DFT results

crystal, space group, case, method, remark, result, lab value
Al₂W₃ intermetallic, #12, cell parameters taken from Ti₂W₃, PW91, -, density of states within about 0.2 eV of the Fermi level 0.402 states/eV per atom, -
B₆N₅P, #8, under biaxial strain of -1% in the (010) plane, GFN1-xTB (tight binding), -, "hole mass (harmonic mean over directions) 0.600 m_e; energy relative to the unstrained cell 3.624 meV/atom; mean in-plane stress, positive in tension -8.565 GPa", -
W₃Ta₃PtAg intermetallic, #47, -, DFT-LDA, -, volume 16.0 Å³ per atom, -
tetragonal Bi₂Pd, -, -, DFT-LDA, without LO-TO splitting, highest zone-center phonon 114 cm⁻¹, -
2H delafossite CuGaO₂, -, -, PET-OMat-S (machine-learned potential), -, volume 11.4 Å³ per atom, CuGaO2 (R-3m): volume 11.32 Å³/atom (diffraction)
SnGeGaSb₃Te₈, #6, -, DFT-LDA, -, volume 28.7 Å³ per atom, -
Cs₂Tl₃VO₄ (cesium thallium vanadium oxide), #72, -, PBE+U, -, formation energy -1.44 eV per atom, -
CdHgSeTe, #156, [0001] axis strained uniaxially by -1%, DFT (PBEsol), -, "energy relative to the unstrained cell 0.587 meV/atom; uniaxial stress, positive in tension -0.558 GPa", -
IrO2, -, sheet, r²SCAN+SOC, -, calculated band gap 0.00 eV, -
2H-SiC, #186, input structure: wurtzite (B4), PBE+D3(BJ), -, energy relative to the P63mc (form 1) structure 3.89 meV/atom, -
MgZn₂O₃ (magnesium zinc oxide), #119, "+2.4% (001) biaxial strain, out-of-plane dimension fixed", DFT (PBEsol), -, mean distance to the nearest neighbour 2.003 Å; shortest distance from Zn to its first shell of neighbours 2.003 Å; longest distance from Zn to its first shell of neighbours 2.007 Å, -
Zr2Rh4AlBi, R-3m, -, rVV10, -, volume 17.8 Å³ per atom, -
Li₃Ag₂F₅ (lithium silver fluoride), #71, under biaxial strain of -0.8% in the (001) plane, DFT (PBEsol), -, electron effective mass 0.90 electron masses, -
TiMoRh₃Co₃ intermetallic, #115, -, revTPSS, -, density of states within about 0.2 eV of the Fermi level 0.686 states/eV per atom, -
SrAl2ZrO6, R32, -, SevenNet-0 (machine-learned potential), -, lowest optical phonon at the zone centre (negative if imaginary) -220.9 cm⁻¹, -
TaNb₂N₃ (tantalum niobium nitride), #155, under biaxial strain of -3% in the (0001) plane, PET-MAD-S 1.6 (machine-learned potential), -, lowest optical phonon at the zone centre (negative if imaginary) 232.0 cm⁻¹, -
MgCo6Si4Ge2, P3m1, +1% biaxial strain in the (0001) plane, DFT (PBEsol), -, lattice constant a 4.945 Å; lattice constant c 7.436 Å; density 6.702 g/cm³; mean distance to the nearest neighbour 2.350 Å; shortest distance from Ge to its first shell of neighbours 2.369 Å; longest distance from Ge to its first shell of neighbours 2.581 Å, -
WMo₂VSe₈ (tungsten molybdenum vanadium selenide), #25, cell parameters taken from WMo₂VS₈, rev-vdW-DF2, doubtful, density of states within about 0.4 eV of the Fermi level 0.286 states/eV per atom, -
BiSbSe₂Te, -, two-dimensional (2D) nanosheet, SCAN, -, calculated smallest direct gap 1.244 eV, -
Sr3ZrTi2O9, P-3m1, -, rigid-ion Morse (force field), -, volume 12.8 Å³ per atom, -
CrPbSTe, #160, -, MACE-MPA-0 (machine-learned potential), not the ground state; doubtful: it relaxed to a cell whose proportions differ from the given one's by over 8%, bulk modulus 42 GPa, -
SnGeO₄, #65, under biaxial strain of -2% in the (001) plane, PBE0@PBE, -, calculated smallest direct gap 3.741 eV, -
BC₂N, #17, -, PET-MAD-S 1.6+D3(BJ) (machine-learned potential), -, volume 5.8 Å³ per atom, -
Si₂CGe, #122, "+2% (001) biaxial strain, out-of-plane dimension fixed", DFT-LDA, -, "hole mass (harmonic mean over directions) 0.562 m_e; energy relative to the unstrained cell 11.28 meV/atom; mean in-plane stress, positive in tension 6.006 GPa", -
WMoBi₂Cl₂ (tungsten molybdenum bismuth chloride), #187, -, RPBE, -, magnetic moment 0.21 μB per atom, -
Sr₂InTaO₆ (strontium indium tantalum oxide), #12, under biaxial strain of +2% in the (100) plane, HSE06@PBE, -, calculated band gap 5.40 eV, "unstrained Sr2InTaO6 (P21/c): band gap 3.84 eV (powder, diffuse reflectance)"
SnSi4C5, R3m, -1.2% biaxial strain in the (10-10) plane, GFN1-xTB (tight binding), -, "energy relative to the unstrained cell 4.625 meV/atom; mean in-plane stress, positive in tension -5.388 GPa", -
VSnSe4, P2/m, -, r²SCAN+rVV10, -, magnetic moment 0.18 μB per atom, -
Ta₂O₅ (tantalum oxide), #12, [010] axis strained uniaxially by -0.8%, HSE06@PBE, -, calculated smallest direct gap 5.165 eV, "unstrained Ta2O5 (Amm2): band gap 4.0 eV (powder, diffuse reflectance)"
GdInO₃ (gadolinium indium oxide), #12, -, DFT (PBE), -, density 7.108 g/cm³; mean distance to the nearest neighbour 2.175 Å; lattice constant a 12.40 Å; lattice constant b 3.438 Å; lattice constant c 7.277 Å; β of the conventional cell 105.4 °, -
CuAlTi₂O₆ (copper aluminum titanium oxide), #146, -, r²SCAN+D3(BJ)-ATM, without LO-TO splitting, highest zone-center phonon 733 cm⁻¹, -
Ga3BSb4, P3m1, -, PET-MAD-S 1.6 (machine-learned potential), -, formation energy 0.03 eV per atom, -